PBE predicts that GaLiCs₂F₆ (P3̄m1) has a bulk modulus B of 22 GPa.
r2SCAN predicts that AlB2-type manganese diboride (P6/mmm) has a bulk modulus B of 196 GPa. In experiments on it, the bulk modulus is 169.9 GPa (powder, X-ray diffraction in a diamond anvil cell).